Computed values

[MS1] Na2TlPO4 (space group I-42m): average volume per atom = 14.8 Å3/atom
[CHGNet 0.3.0 (machine-learned potential)] BaSe (space group P6₃/mmc): average volume per atom = 45.5 Å3/atom [expt.: BaSe (Fm-3m): volume = 35.94 Å³/atom (diffraction)]
[PBEsol] Fe₇Ge (space group Fm-3m): average volume per atom = 11.4 Å3/atom
[PBEsol] V₃WO₈ (space group Cmmm): average volume per atom = 10.1 Å3/atom
[PBEsol] α-Pt₂Si, +1% strain applied along the [110] axis: average volume per atom = 15.4 Å3/atom [expt.: unstrained Pt2Si (I4/mmm): volume = 15.49 Å³/atom (diffraction)]
[HSE06] CdAg₂SiSTe₃ (space group P1), P1 site ordering, fraction of unlike pairs = 67%: average volume per atom = 29.2 Å3/atom
[r2SCAN] TiNbW2Al12 (space group Pmmm), +0.5% uniaxial strain along [100]: average volume per atom = 15.2 Å3/atom
[PBEsol] Ga₂PtSrSi (space group I4mm), 7.5 GPa: average volume per atom = 18.0 Å3/atom
[PBEsol] LiAlSiGeO6 (space group P2), +0.5% biaxial strain in the (010) plane: average volume per atom = 14.0 Å3/atom
[r2SCAN] Hf₂ZrS (space group Cmcm): average volume per atom = 19.0 Å3/atom
[GFN1-xTB (tight binding)] GaAl₅P₅As (space group Pmm2): average volume per atom = 21.6 Å3/atom
[r2SCAN] A15 IrTi₃: average volume per atom = 15.6 Å3/atom [expt.: volume = 15.64 Å³/atom (diffraction)]